DFT results

compound, space group, experiment, functional, remark, formation energy [eV per atom]
HfTiSi, R3m, -, PET-OMat-S (machine-learned potential), -, -0.18
BaCu2Se2, I4/mmm, -, PW91, -, -0.91
Mg3S2, R32, -, DFT (PBEsol), -, -0.68
AlB2-type ZrB₂, -, formation enthalpy -323 kJ/mol (298 K), DFT (PBE), -, -1.02
zinc-blende HgSe, No. 216, "formation enthalpy -60 kJ/mol, or -0.311 eV/atom (α, 298.15 K, third-law evaluation, gas flow vapour pressure)", r2SCAN meta-GGA, doubtful, -0.24
Zr₂HfN₃, No. 164, -, DFT (PBE), -, -1.77
Hf₂RuC, No. 194, -, DFT (PBEsol), -, -0.56
Mg₄Ag₄SbAs₃, No. 215, -, PET-OMAD-S (machine-learned potential), -, -0.22
TiTaGe₂, No. 123, -, DFT (PBEsol), -, -0.27
Na₇LiS₄, No. 215, -, DFT (PBEsol), -, -1.08
NbTaAl₂, No. 139, -, PET-OMAD-S (machine-learned potential), -, -0.25
La₄As₃P, No. 221, -, DFT (PBEsol), -, -1.54
Ta₂TiC₃, No. 164, -, DFT (PBEsol), -, -0.80
Ag2Sn, R-3m, -, revPBE, -, 0.07
WMoCSi, No. 156, -, AM05, -, -0.12
Rh₃Cu, No. 187, -, PET-OMAD-S (machine-learned potential), -, 0.05
K2NiF4-type Cs₂CdCl₄, No. 139, "formation enthalpy -1326 kJ/mol (powder, 298.1 K, solution calorimetry)", PET-OMat-S (machine-learned potential), -, -1.81
sulvanite Cu3NbTe4, P-43m, -, PET-OMAD-S (machine-learned potential), -, -0.22
Pt2CuAl, I-4m2, -, DFT (PBEsol), -, -0.55
Ca₂ZnP₂, No. 139, -, PET-OMat-S (machine-learned potential), -, -0.87
Mo2SiP, P-6m2, -, DFT-LDA, -, -0.55
BP, P-6m2, "BP (cubic, F-43m): formation enthalpy -115.5 kJ/mol (298 K)", DFT (PBEsol), -, 0.78
WVC₂, No. 25, -, r2SCAN meta-GGA, -, -0.17
VCd3, I4/mmm, -, PW91, -, 0.21
SrCa₃, No. 221, -, PET-OMAD-S (machine-learned potential), -, 0.01
Y₃ZrB₈, No. 191, -, DFT (PBEsol), -, -0.73
AgCu2In, P-6m2, -, DFT (PBE), -, 0.18
WRuN, No. 129, -, DFT-LDA, -, -0.29
CoCu₂Al, No. 123, -, DFT (PBE), -, -0.18
MAX-phase Ti₂CGe, -, -, AM05, -, -0.89
AuInBi, P4/nmm, -, DFT (PBEsol), -, -0.12
SnS, No. 131, SnS (Pnma): formation enthalpy -100 kJ/mol (298 K), r2SCAN meta-GGA, -, -0.13